When a (010)-oriented ordered In0.25Al0.75As surface (space group Cm, monoclinic) (film 6.1 angstroms in thickness) is calculated with r²SCAN, the electron affinity is 4.38 eV.
We ran WC on a (11-20)-oriented Ga2AlAs3 surface (space group P3m1, trigonal) (film 4.0 angstroms in thickness) and found that its electron affinity is 3.53 eV.
We ran LDA on a (11-20)-oriented SnSi2Ge3 surface (space group P3m1, trigonal) (6.1-Å-thick slab passivated with hydrogen) and found that its electron affinity is 3.36 eV.
When the (100) facet of NaN3 (sodium azide) (space group C2/m, monoclinic) (film 17.7 angstroms in thickness) is calculated with HSE06@PBE, the electron affinity is 0.91 eV.
We ran HSE06 on a thin film exposing the (0001) face of Al2O3 (aluminum oxide) (~9 Å thick, outermost Al replaced by Sc) and found that its electron affinity is 1.17 eV.
When the (100) surface of In2GaN3 (space group Cmc21) (10.4 Å film) is calculated with LDA, the electron affinity is 4.94 eV.
In the lab, BeO (P63mc) shows an electron affinity of 1.5 eV. When the (001) surface of BeO (space group P42/mnm) (4.0 Å film) is calculated with RPBE+D3, the electron affinity is 0.87 eV.
When a nanosheet of HfSn3Se8 (space group P-3m1, trigonal) (2L) is calculated with HSE06@PBE, the electron affinity is 5.61 eV.
In the lab, PbTe (cubic, Fm-3m) shows an electron affinity of 4.6 eV (298 K). When the (110) surface of rock-salt PbTe (space group Fm-3m) (11.6 Å film) is calculated with PBE0@PBE, the electron affinity is 3.87 eV.
In experiments on PbS (Fm-3m), the electron affinity is 4.6 eV (300 K). We ran TPSS on the (001) facet of galena (lead(II) sulfide) (film 17.7 angstroms in thickness) and found that its electron affinity is 3.33 eV.
We ran HSE06@PBE on a (100)-oriented ordered Cs0.5Rb0.5O surface (space group Imm2, orthorhombic) (film 4.2 angstroms in thickness) and found that its electron affinity is 0.81 eV.
As measured, SnS2 (P-3m1) has an electron affinity of 4.16 eV (single crystal, 300 K, slight surface contamination, possible band bending, XPS and IPES). When a nanosheet of 4H-tin(IV) sulfide (1 monolayer) is calculated with PBE+D3, the electron affinity is 5.25 eV.
We ran PBE on a (110)-oriented ordered Ge0.5Si0.5O2 surface (space group C2221, orthorhombic) (film 5.1 angstroms in thickness) and found that its electron affinity is 4.24 eV.
Measurements on InSe (layered, R3m) find an electron affinity of 4.45 eV (few layers). When a nanosheet of ε-indium monoselenide (space group P-6m2, hexagonal) (2L) is calculated with LDA, the electron affinity is 5.00 eV.
In the lab, CdF2 (fluorite, Fm-3m) shows an electron affinity of 4 eV (single crystal, photoemission yield). We ran HSE06@PBE on the (111) surface of fluorite CdF2 (space group Fm-3m) (6.2 Å film) and found that its electron affinity is 4.57 eV.
We ran PBE on a nanosheet of Bi3SbTe6 and found that its electron affinity is 4.34 eV.
We ran WC on a thin film exposing the (100) face of ordered Hg0.5Zn0.5F2 (~10 Å thick ({110} of the parent tetragonal lattice), outermost F replaced by H) and found that its electron affinity is 4.97 eV.
We ran LDA on a (001)-oriented ordered Sn0.25Si0.75 surface (space group Cmcm, orthorhombic) (8.0-Å-thick slab passivated with hydrogen) and found that its electron affinity is 3.71 eV.
We ran HSE06@PBE on a (11-20)-oriented InAlO3 surface (space group R3m, rhombohedral) (film 4.9 angstroms in thickness) and found that its electron affinity is 4.59 eV.
We ran PBEsol+D3(BJ) on a sheet of GaS (space group R-3m) (2 layers) and found that its electron affinity is 4.06 eV.
Experimentally, the (110) surface of InP (F-43m) has an electron affinity of 4.38 eV (single crystal, (110) face, photoelectric threshold minus gap). When a (110)-oriented cubic indium(III) phosphide surface (space group F-43m, cubic) (film 18.7 angstroms in thickness) is calculated with WC, the electron affinity is 4.26 eV.
We ran TPSS on a sheet of GeSb2Se2Te2 (space group R3m) (1 layer) (remark: doubtful) and found that its electron affinity is 4.07 eV.
We ran HSE06@PBE on a (010)-oriented ordered Sn0.2Ge0.8Se0.4Te0.6 surface (space group Cm, monoclinic) (film 8.2 angstroms in thickness) and found that its electron affinity is 3.83 eV.
When a sheet of InS (space group P63/mmc) (1 layer) is calculated with vdW-DF-C09, the electron affinity is 4.38 eV.
When a (010)-oriented In2SnSiO7 surface (space group Cm, monoclinic) (film 13.3 angstroms in thickness) is calculated with PBEsol, the electron affinity is 5.00 eV.
We ran rSCAN on a nanosheet of SiS2 (silicon disulfide) (space group P42/nmc, tetragonal) (2L) and found that its electron affinity is 3.94 eV.
We ran HSE06@PBE on a thin film exposing the (100) face of ordered Mg0.5Zn0.5F2 (thickness ≈ 13 Å, indexed as {110} in the underlying tetragonal cell) and found that its electron affinity is 4.26 eV.
When a (11-20)-oriented ordered PbTe0.5S0.5 surface (space group R-3m, rhombohedral) (film 10.9 angstroms in thickness) is calculated with HSE06, the electron affinity is 4.11 eV.
We ran WC on a (11-20)-oriented Ga2NAs surface (space group P3m1, trigonal) (film 7.3 angstroms in thickness) and found that its electron affinity is 4.41 eV.
When a sheet of PbSe is calculated with HSE06@PBE, the electron affinity is 3.02 eV.
We ran PBE on a (100)-oriented ordered In0.5Ga0.5Se0.5Te0.5 surface (space group C2, monoclinic) (film 12.7 angstroms in thickness) and found that its electron affinity is 4.29 eV.
Measurements on TiO2 (rutile, P42/mnm) find an electron affinity of 3.9 eV (approximate). We ran RPBE on a (110)-oriented rutile titania surface (film 6.6 angstroms in thickness) and found that its electron affinity is 4.86 eV.